At the r2SCAN meta-GGA level, Hf5Ti3C2N4 (P1) shows a mean density of states in a window of roughly ±0.4 eV centred on E_F of 0.312 states/eV per atom.

At the DFT (PBEsol) level, the neutral Te vacancy (VTe) in Na2SiTeO6 (R3) (40-site supercell, all Δμ = 0 relative to the elemental phases) shows a defect formation enthalpy ΔH_f of 12.9 eV.

According to DFT (PBEsol), Sn3SiGe (R3m) has an E_form of 0.1 eV/atom.

According to r2SCAN meta-GGA, a (001) slab of LiCdBO3 (P-1) (5.5 Å thick layer) has a γ_surf of 0.4 J/m^2.

According to DFT-LDA, BiAlB2O6 (C2) (remark: doubtful: it includes the strain energy of another functional's geometry) has an E_form of -2.5 eV/atom.

At the WC level, MnCu3O4 (Fmmm) shows a calculated E_g of 0.0 eV.

According to HSE06 hybrid DFT, the neutral S vacancy (VS) (2-fold site) in In5As3S3 (Pm) (33-site supercell, all Δμ = 0 relative to the elemental phases) (remark: doubtful: it includes the strain energy of another functional's geometry) has a defect formation enthalpy ΔH_f of 1.2 eV.

According to optB86b-vdW, LaRu2GeP (I4mm) has a mean density of states in a window of roughly ±0.4 eV centred on E_F of 0.426 states/eV per atom.

According to SOGGA, LaMn4Se8 (R-3m) has a mean density of states in a window of roughly ±0.4 eV centred on E_F of 0.659 states/eV per atom, a spin polarisation in the vicinity of the Fermi level of -38.85 % and a largest on-site spin moment of 2.478 μ_B.

According to DFT (PBEsol), a (100) slab of TlAsSe3 (P2_1) (14.3 Å thick layer) has an ionisation energy of 4.7 eV.

According to BEEF-vdW, a (100) slab of φ-AgIn2 (10.2 Å thick layer) has a calculated E_g of 0.0 eV. In the lab, bulk AgIn2 (C16, I4/mcm) shows a band gap of 0 eV (a metal, no gap).

At the r2SCAN meta-GGA level, the (100) surface of Rh5Ge3 (Pbam) (10.8 Å film) shows a mean density of states in a window of roughly ±0.2 eV centred on E_F of 0.633 states/eV per atom.

According to PBEsol0, a Sc substitutional on Ta (ScTa) in M'-YTaO4 (1/4 substitution) has a calculated width of the largest electronic gap close to E_F of 3.679 eV, a calculated E_gap (HOMO-LUMO) of 2.683 eV, a total spin magnetic moment of the cell of 2 μ_B and a largest on-site spin moment of 0.788 μ_B. Experimentally, undoped YTaO4 (P2/c) has a band gap of 5.1 eV (powder, absorption edge and luminescence excitation).

According to r2SCAN+D3(BJ)-ATM, RuPt (P4/nmm) has a volume of 14 Å³/atom.

According to mBEEF, P substituting for O (next to 2 Ca and 4 Sr) in Sr3CaO4 (Pm-3m) (1 in 16) has a calculated width of the largest electronic gap close to E_F of 2.361 eV and a calculated E_gap (HOMO-LUMO) of 0.418 eV.

According to PET-OMat-S (machine-learned potential), Hf2Ta2V3C7 (R-3m) has a compression modulus of 272 GPa.

According to r2SCAN meta-GGA, IrNiO4 (I4_1md) (remark: doubtful; without LO-TO splitting) has a highest optical phonon frequency at Γ of 783 cm-1.

According to DFT-LDA, Sc2W2C3 (C2/m) (remark: doubtful: it includes the strain energy of another functional's geometry) has an E_form of -0.5 eV/atom.

According to r2SCAN+rVV10, Sc4SeS3Te2 (Cm) (remark: doubtful) has a CBM effective mass of 0.54 m_e.

At the DFT-LDA level, Cu3Ag4AuAl (Cm) shows a calculated E_g of 0.0 eV.

According to HSE06 hybrid DFT, a Bi substitutional on Ge (BiGe) in orthorhombic MgGeN2 (Pna2_1) (1/8 substitution) has a calculated width of the largest electronic gap close to E_F of 1.677 eV, a calculated E_gap (HOMO-LUMO) of 0.957 eV, a total spin magnetic moment of the cell of 1 μ_B and a largest on-site spin moment of 0.245 μ_B. Experiment gives MgGeN2 (Pna21) a band gap of 4.28 eV (film, optical transmittance).

At the DFT (PBEsol) level, a (001) slab of Cd2CuP2O8 (P-1) (6.5 Å thick layer) shows a net spin moment of 0.1 μB per atom.

At the DFT (PBEsol) level, a (100) slab of CaMg2Zn9 (C2/m) (12.7 Å thick layer) shows a mean density of states in a window of roughly ±0.2 eV centred on E_F of 0.322 states/eV per atom.

At the r2SCAN meta-GGA level, ZrPdIn5 (P4/mmm) shows a lattice constant a of 4.642 Å and a unit cell dimension c of 7.201 Å.

According to HSE06 hybrid DFT, a (10-10) film of PbSnS2 (about 8 Å thick ({211} on the underlying cubic axes), with Zn for the outermost Pb) has an ionisation energy of 5.0 eV.

At the HSEsol level, Ag substituting for Cu in AuCu2Zn (Pmmm) (1 in 16) shows a mean density of states in a window of roughly ±0.4 eV centred on E_F of 0.232 states/eV per atom.

According to N12, the (001) surface of NiCu8 (I4/mmm) (7.1 Å film) (remark: doubtful: it includes the strain energy of another functional's geometry) has a γ_surf of 1.7 J/m^2.

According to DFT-LDA, LuCo2Ge2 (I4/mmm) has a calculated E_g of 0.0 eV.

According to DFT-LDA, LiNbO3-type ZnSnO3 has a volume of 11 Å³/atom.

At the HSE06 hybrid DFT level, the (11-20) surface of SrNiGe2 (R-3m) (6.0 Å film) (remark: doubtful) shows a mean density of states in a window of roughly ±0.2 eV centred on E_F of 0.314 states/eV per atom.

According to HSE06 hybrid DFT, a (010) slab of Fr2Na3I5 (C2/m) (4.9 Å thick layer) (remark: doubtful: it includes the strain energy of another functional's geometry) has a γ_surf of 0.1 J/m^2.

At the SevenNet-l3i5 (machine-learned potential) level, BaCa3Rh8In4 (R-3m) shows an E_form of -0.3 eV/atom.